Experimentally, SiO2 (P3221) has a band gap of 9.0 eV (quartz, approximate). At the PBE0@PBE level, quartz (silicon(IV) oxide) [P3_221] shows a calculated energy gap of 8.4 eV.
In the lab, unstrained Ba2ScTaO6 (Fm-3m) shows a band gap of 4.66 eV (powder, diffuse reflectance). According to hybrid DFT (HSE06), Ba2ScTaO6 [Fm-3m] (using the Ba2YTaO6 cell parameters) has a calculated energy gap of 4.5 eV.